Calculated properties

crystal & space group & functional & heat of formation [eV per atom] & experimental value \\
\hline
Hf1 Mg1 N3 Sc1 & Imm2 & r2SCAN & -1.86 & - \\
Al1 B6 Ta2 & P6/mmm & r2SCAN & -0.47 & - \\
PX-phase PbTiO$_{3}$ & - & r²SCAN+U & -2.54 & PbTiO3 (P4mm): formation enthalpy = -2.468 eV/atom (single crystal, 298 K, Knudsen effusion mass spectrometry with DSC heat capacities) \\
cubic BaSnO$_{3}$ & Pm$\bar{3}$m & r²SCAN+rVV10 & -2.56 & - \\
ilmenite KSbO$_{3}$ & - & r²SCAN+rVV10 & -1.83 & - \\
Hg29 Li4 Mn2 Se32 & Cm & r²SCAN+rVV10 & -0.34 & - \\
Ir3 Si1 Tb2 & P6$_{3}$/mmc & r2SCAN & -1.03 & - \\
Ca1 Lu2 S5 Se1 Zr1 & P1 & r²SCAN+rVV10 & -2.12 & - \\
Ba7 Cu8 O48 Pd1 Si16 & Cm & HSE06 & -2.50 & - \\
Ti2NbSi6 & P6222 & r2SCAN & -0.53 & - \\
CuNbO3 & C2/m & r2SCAN & -2.14 & - \\
O32 Si1 Sn2 Tc1 Zr12 & C2 & r2SCAN & -3.27 & - \\